Computed values

crystal & symmetry & system & method & remark & result & experimental value \\
\hline
ScAlN2 & P4/mmm & -1% uniaxial strain along [110] & DFT (PBE) & - & computed smallest direct gap 0.692 eV & - \\
A15 Mo₃Al & - & pressure: 3 GPa & AM05 & - & DOS near EF (about ±0.2 eV) 0.415 states/eV per atom & - \\
cubic boron monoarsenide & F-43m, cubic & under biaxial strain of +1.5% in the (001) plane & DFT-LDA & - & volume 13.5 Å³ per atom & unstrained BAs (F-43m): volume 13.63 Å³/atom (diffraction) \\
PdTe2 & P-3m1 & +2.4% biaxial strain in the (0001) plane & PET-MAD-S 1.6 (machine-learned potential) & without LO-TO splitting & maximum zone-center phonon frequency (no LO-TO splitting) 170 cm-1 & - \\
cadmium dichloride & R-3m, rhombohedral & +2.4% [11-20] uniaxial strain & PBE+D3(BJ) & - & volume 25.2 Å³ per atom & unstrained CdCl2 (R-3m): volume 24.94 Å³/atom (diffraction) \\
rubidium bromide & Fm-3m, cubic & at the lattice parameters of RbCl & DFT (PBE) & - & computed band-gap energy 4.55 eV & unstrained RbBr (Fm-3m): band gap 7.2 eV \\
Li₂CuSb & P6₃/mmc, hexagonal & - & PET-OMAD-S (machine-learned potential) & - & heat of formation -0.41 eV/atom & - \\
tetrabromostannane & I4/mmm, tetragonal & - & DFT-LDA & - & volume 29.4 Å³ per atom & SnBr4 (P21/c): volume 38.96 Å³/atom (diffraction) \\